Formula	Space group	System	Method	Remark	Result	experiment
Ag7 Cu1	I4/mmm	-	optB88-vdW	doubtful	density of electronic states g(E) within roughly 0.2 eV on either side of the Fermi level 0.234 states/eV per atom	-
P2S2Te	I4/mmm	-	r²SCAN+rVV10	-	density of electronic states g(E) within roughly 0.2 eV on either side of the Fermi level 0.399 states/eV per atom	-
Al4 As3 Bi3 Ga2	P3m1	on the lattice of Ga2Al4As3Sb3	vdW-DF-C09	-	computed bandgap energy 0.00 eV	-
Ca1 O8 P2 Ti1	C2/m	-	HSE06+BSE	-	binding energy of the lowest zero-momentum exciton 1.167 eV; lowest bright exciton energy 3.288 eV; 589 nm reflectivity 9.929 %; optical constant n at 589 nm 1.920	-
As1 W1	I41md	on the lattice of WP	r2SCAN	-	mean distance to the closest neighbouring atom 2.457 angstrom; mean bond length between the As site and its 6 nearest neighbours 2.460 angstrom	-
Hg1 Se1	R3m	on the lattice of CdSe	PET-MAD-S 1.6 (machine-learned potential)	-	B0 54 GPa	unstrained Hg1 Se1 (F-43m): bulk modulus = 51.66 GPa (ultrasonic elastic constants)
Mo1 S2 Sn1 Te2	P-6m2	-	LDA	-	E_f -0.29 eV/atom	-
C6 Cl4 O2	P21/c	at 4.5 GPa	LDA	-	computed bandgap energy 0.80 eV	-
O1 Pt3 Zr1	Pm-3m	-	LDA	-	GH 28.61 GPa; modulus of elasticity (Hill average) 82.12 GPa; single-crystal elastic constant C11 367.1 GPa; single-crystal elastic constant C12 133.4 GPa; single-crystal elastic constant C44 4.72 GPa; Poisson's ratio from the Hill-averaged bulk and shear moduli 0.435	-
Cu5 Pt3	P4mm	-	BLYP	-	computed bandgap energy 0.00 eV	-
CuSnSb	F-43m	-	HSE06	-	cell volume per atom 23.2 A^3/atom	-
C8H14O4	P1	+1% biaxial strain in the (010) plane, other dimensions held	r²SCAN+D3(BJ)	-	computed Eg (direct) 5.737 eV	-